Calculated properties

| Crystal | Symmetry | Case | measured | Theory | Remark | Result |
|---|---|---|---|---|---|---|
| Ba2H3NO6 | P-62m, hexagonal | K on the Ba site, 1 in every 4 substituted | - | PBEsol | - | lattice parameter a 6.871 Å; c-axis lattice parameter 3.759 Å; average bond length at the dopant site (15 nearest neighbors) 2.915 Å; volumetric strain based on volume per atom -0.566 % |
| HgBa | Pm-3m, cubic | neutral Hg interstitial, supercell size: 32 atoms | - | SCAN | - | electronic DOS in a window of about ±0.4 eV centered on the Fermi energy 0.693 states/eV per atom |
| galena (PbS) | Fm-3m | - | longitudinal speed of sound = 3450 m/s (300 K, ultrasonic pulse-echo), transverse speed of sound = 1910 m/s (NaCl type), Debye temperature = 225 K (cubic NaCl, calorimetric, three-dimensional Debye fit, 50 K to room temperature) | PET-OMat-S (machine-learned potential) | - | polycrystalline longitudinal sound velocity 3.385 km/s; transverse wave speed cT in a polycrystalline solid 1.896 km/s; θD^el 209.3 K |
| RbLuSe2 | R-3m | neutral Lu vacancy, 28-atom cell, from the pure elements | - | PBE+D3(BJ) | doubtful: it includes the strain energy of another functional's geometry | formation energy 8.31 eV |
| Pd5MgP | P4/mmm, tetragonal | neutral Mg-on-Pd antisite (12-fold site), pure-element reservoirs, 28-atom supercell | - | PBEsol | - | formation energy -0.26 eV |
| Mo2SeTe3 | Pm | Bi substituting for Te (site 3 of 6), 8.33% Bi | - | r²SCAN+D3(BJ) | - | lattice parameter a 6.255 Å; cell length b 3.418 Å; c-axis lattice parameter 13.62 Å; average bond length at the dopant site (3 nearest neighbors) 2.842 Å; volumetric strain based on volume per atom -0.560 % |
| In3P2Sb | I-4m2 | (100) surface, 8.6 Å film | - | PBEsol | - | mean NN distance 2.579 Å; slab thickness d between the centres of the outermost atoms 7.156 Å; minimum atomic pair distance r_min 2.511 Å |
| Sn3AgAu2 | P-6m2, hexagonal | - | - | LAK | - | electronic DOS in a window of about ±0.4 eV centered on the Fermi energy 0.323 states/eV per atom |
| FeB-type TiSi | Pnma | (010) surface, 5.4 Å film | - | PBE | - | work function Φ 4.14 eV |
| ordered Sn0.5Si0.5O2(010) | Cmmm, orthorhombic | film thickness 9.6 Å | - | PW91 | - | ionisation energy 6.94 eV |
| WMoS3Se | Pm | sheet, 3 layers | - | LDA | doubtful | ionisation energy 5.84 eV |
| WTaGe4(100) | Cmmm, orthorhombic | film thickness 4.7 Å | - | WC | - | electronic DOS in a window of about ±0.2 eV centered on the Fermi energy 0.774 states/eV per atom |
| 1T-tin diselenide | - | 2D form, 1-layer slab | - | PBE+D3(BJ) | - | ΔHf -0.28 eV atom⁻¹ |
| SnSSe | C2/m | sheet, 2 layers | - | HSE06@PBE | - | electron affinity (EA) 5.09 eV |
| zinc-blende cadmium sulphide(110) | - | film thickness 6.3 Å | CdS (phase not stated): ionisation energy = 6.7 eV (single crystal, (110) face, 1x1 surface) | PBE0@PBE | - | ionisation energy 6.94 eV |
| GaAl5As3P3 | Pmm2 | - | - | RPBE | - | directional harmonic mean hole mass ⟨1/mh*⟩⁻¹ 0.261 m0; enthalpy of mixing ΔH_mix from the Pmm2 end members GaAl5As6 and GaAl5P6 8.391 meV atom⁻¹ |
| GaIn2P3(100) | I-4m2, tetragonal | film thickness 8.1 Å | - | r²SCAN | - | electron affinity (EA) 3.99 eV |
| phosphorus | Cmce, orthorhombic | substitutional As impurity, 1 in every 24 substituted | - | LDA | - | electronic DOS in a window of about ±0.4 eV centered on the Fermi energy 0.085 states/eV per atom |
| RuNi | P4/mmm, tetragonal | - | - | vdW-DF-cx | - | electronic DOS in a window of about ±0.2 eV centered on the Fermi energy 1.337 states/eV per atom; average band velocity magnitude at EF 3.829 10⁵ m/s |
| tetragonal thallium indium diselenide | I4/mcm, tetragonal | - | volume = 27.77 Å³/atom (diffraction) | r²SCAN | - | mean atomic volume 28.9 A^3/atom |
| O3-type sodium chromium disulfide | R-3m, rhombohedral | neutral Na vacancy, supercell size: 28 atoms | - | r²SCAN+rVV10 | - | net spin magnetization integrated over the cell 20 μB; maximum local spin moment 2.790 μB |
| niobium disulfide | P-3m1, trigonal | 2D form, 2 monolayers | - | PBE+D3(BJ) | - | electronic DOS in a window of about ±0.2 eV centered on the Fermi energy 0.571 states/eV per atom |
| ordered GaSe0.75S0.25 | P3m1, trigonal | - | - | PBE+D3(BJ) | - | lattice parameter a 3.739 Å; c-axis lattice parameter 15.78 Å |
| TaSiAs | P4/nmm | (100) surface, 10.4 Å film | - | PET-OMat-S (machine-learned potential) | - | surface formation energy 1.93 J m-2 |